gold tin antimonide Au5Sn4Sb (R-3m) by r²SCAN => density 11.40 g/cm³, energy above competing phases 37 meV/atom, cohesive energy 3.35 eV/atom, states at Fermi level 0.45 per eV per atom
ZrW2O8 (C2/c) by r²SCAN+rVV10 => volume 13 Å³ per atom [expt.: ZrW2O8 (P213): volume = 17.44 Å³/atom (diffraction)]
Th3N4 (R-3m) by r²SCAN => calculated Kane energy of the transition across the least direct gap 0.04 eV
Hg8Pb3 (P-1), (011) surface by r²SCAN => work function 4.1 eV
barium gallium aluminum oxide BaGaAlO4 (C2) by a fit to the RPA's screening (on r²SCAN's bands) => inverse range of the screening 1.34 Å⁻¹
MgAg6Cd intermetallic (Pmm2) by r²SCAN => density 9.20 g/cm³, cohesive energy 2.59 eV/atom, states at Fermi level 0.25 per eV per atom
magnesium zirconium nitride Mg4ZrN4 (P-1) by DD-r²SCANH with spin-orbit coupling => excess of the least direct gap over the band gap by DD-r2SCANH 0.15 eV
Zr2NiRu intermetallic (Fm-3m) by r²SCAN => net magnetic moment 0.0 μB per atom
lithium tin selenide Li2Sn2Se3 (R-3m), temperature: 600, bands: hse06, carriers: electrons, doping: 19 by perturbation theory (r²SCAN) => electronic permittivity, as AMSET was given it 12.0
Pt (Fm-3m) by Eliashberg theory (on r²SCAN's linear response, with PBEsol's spin-orbit correction) => product of λ and the phonons' mean square energy in r2SCAN, with any correction for spin-orbit coupling 85 meV², logarithmic mean energy of the phonons that couple 10.2 meV
As4HgSi2Zn (I-4) by r²SCAN+rVV10 => bulk modulus 75 GPa
TlMgPO4·6H2O (Pmn2_1) by an optimally tuned hybrid (PBE-based, with a spin-orbit correction) => calculated excess of the least direct gap over the band gap, by the optimally tuned hybrid 0.11 eV
Y3Cu2Ga7 intermetallic (Cmmm) by r²SCAN => shear modulus 61 GPa, Young's modulus 150 GPa
Au4O4STe (P2_13) by r²SCAN => formation energy -0.5 eV per atom
Ag2HgSiTe2Se2 (C2) by r²SCAN => electron-phonon coupling λ with 0.05 holes per atom in r2SCAN 0.491, logarithmic mean energy of the phonons that couple with 0.05 holes per atom in r2SCAN 4.3 meV, superconducting temperature by anisotropic theory with 0.05 holes per atom in r2SCAN 0.5 K, superconducting temperature with 0.05 holes per atom in r2SCAN 0.4 K
Tm3Pt intermetallic (Pnma) by r²SCAN => formation energy -0.8 eV per atom